Simulation summary

Q: What does PET-OMat-S (machine-learned potential) give for cobalt nickel silicide (Co$_{2}$NiSi$_{6}$) (P$\bar{3}$m1, trigonal) (-1% biaxial strain parallel to (0001))?
A: The average volume per atom is 12.8 Å3/atom.

Q: What does DFT-PBE give for hafnium orthosilicate (HfSiO$_{4}$) (Cmmm, orthorhombic) ([001] axis strained uniaxially by +0.75%)?
A: The average volume per atom is 10.4 Å3/atom.
As measured, unstrained HfSiO4 (I41/amd) has a volume of 10.73 Å³/atom (diffraction).